Computed values

Q: What does HSE06 give for Tl₄P₂O₇ (thallium pyrophosphate) (P3̄m1)?
A: The theoretical minimum direct band gap is 3.91 eV and the theoretical Eg^SOC is 3.49 eV.

Task: estimate the HSEsol result for Cu₃P₇Sn (P2₁/m).
Answer: theoretical minimum direct band gap 1.14 eV, density ρ 4.61 g cm⁻³ and energy relative to the most stable decomposition products 10 meV/atom

Task: estimate the r²SCANh result for AgInSe₃Zn (Cm).
Answer: theoretical minimum direct band gap 0.97 eV, density ρ 5.57 g cm⁻³ and energy relative to the most stable decomposition products 19 meV/atom

Q: What does r2SCAN give for CaZrV2O8 (I-4m2)?
A: The theoretical minimum direct band gap is 2.89 eV.

Q: What does HSE06 give for two-layer pseudowollastonite (calcium metasilicate)?
A: The theoretical minimum direct band gap is 6.57 eV, the density ρ is 2.90 g cm⁻³ and the energy relative to the most stable decomposition products is 20 meV/atom.
Measurements on it find a density of 2.899 g/cm³ (pseudowollastonite, 298 K, X-ray).

Task: estimate the HSE06 result for M'-YTaO4 (P2/c).
Answer: theoretical minimum direct band gap 6.12 eV
Experiment gives YTaO4 (C2/c) an optical gap of 5.0 eV (single crystal, absorption edge from Tauc plots of polarized transmittance).

Q: What does HSE06 give for moganite (silica) (C2/c)?
A: The theoretical minimum direct band gap is 8.02 eV.
In experiments on SiO2 (P42/mnm), the optical gap is 8.75 eV (single crystal, 290 K, optical absorption threshold).

Task: estimate the HSE06 result for AsBiMg₂O₆ (Cmcm).
Answer: theoretical minimum direct band gap 4.86 eV, density ρ 5.41 g cm⁻³ and energy relative to the most stable decomposition products 7 meV/atom

Q: What does HSE06 give for AsRuS (P2₁)?
A: The theoretical minimum direct band gap is 0.87 eV.

Q: What does HSE06 give for Y2O2Te (I4/mmm)?
A: The theoretical minimum direct band gap is 3.03 eV and the theoretical Eg^SOC is 1.63 eV.

Task: estimate the HSE06 result for Cd2TiO4 (Fd-3m).
Answer: theoretical minimum direct band gap 3.93 eV

Q: What does HSE06 give for Al₂As₄Ca₃ (C2/c)?
A: The theoretical minimum direct band gap is 1.69 eV and the theoretical Eg^SOC is 1.66 eV.

Q: What does r²SCAN+rVV10 give for C₄F₁₂S₂ (P2₁/c)?
A: The theoretical minimum direct band gap is 4.50 eV.

Q: What does r²SCANh give for Al₂GeS (I4̄2d)?
A: The theoretical minimum direct band gap is 2.29 eV, the theoretical Eg^SOC is 1.91 eV, the density ρ is 3.02 g cm⁻³ and the energy relative to the most stable decomposition products is 39 meV/atom.

Q: What does HSE06 give for CeCl₂H (P6₃/mmc)?
A: The theoretical minimum direct band gap is 4.27 eV.

Task: estimate the HSE06 result for betaII-lithium orthovanadate.
Answer: theoretical minimum direct band gap 5.81 eV
Experimentally, it has an optical gap of 3.87 eV (single crystal, UV-visible transmission edge).